Calculated properties

[PBE+U] ordered Zr0.5Ti0.5O2 (P2/c, no. 13), (001) face, 7.6 Å thick layer: electron affinity (EA) = 3.38 eV
[PBE0@PBE] LiPS3 (C2/m, no. 12), (110) face, 11.3 Å thick layer: electron affinity (EA) = 3.55 eV
[PBE+D3(BJ)] ordered MoS0.5Se1.5 (Cm, no. 8), freestanding sheet, 1-layer slab (remark: doubtful): electron affinity (EA) = 3.68 eV
[LDA] ordered PbTe0.5Se0.5 (Pmc2_1, no. 26), (110) face, 6.4 Å thick layer: electron affinity (EA) = 3.85 eV
[rev-vdW-DF2] orthorhombic germanium(II) selenide, freestanding sheet, thickness of 2 layers: electron affinity (EA) = 3.70 eV [expt.: GeSe (Pnma): electron affinity 4.27 eV (ionisation energy less the band gap)]
[PBE+D3] β-trisilicon tetranitride (P6_3/m, no. 176), (0001) face, 7.3 Å thick layer: electron affinity (EA) = 3.91 eV [expt.: Si3N4 (amorphous): electron affinity 2.1 eV]
[LDA] ScSbSe2Te (R3m, no. 160), freestanding sheet, 1-layer slab (remark: doubtful): electron affinity (EA) = 4.13 eV
[HSE06@PBE] ZnO (P42/mnm), (110) surface, 17.6 Å film: electron affinity (EA) = 4.74 eV [expt.: ZnO (P63mc): electron affinity 4.3 eV (quoted as conduction band energy)]
[PBEsol] KCuS2 (Cmcm), (100) surface, 13.5 Å film: electron affinity (EA) = 4.40 eV
[HSEsol] Mg3Zn2CdO6 (P31m), (10-10) surface, 10.0 Å film: electron affinity (EA) = 3.61 eV
[PBE] ordered In0.5Al0.5N (P3m1, no. 156), (11-20) face, 5.0 Å thick layer: electron affinity (EA) = 4.44 eV
[PBEsol] chalcopyrite cadmium tin diarsenide, (110) face, 6.5 Å thick layer: electron affinity (EA) = 4.75 eV [expt.: CdSnAs2 (I-42d): electron affinity 4.9 eV]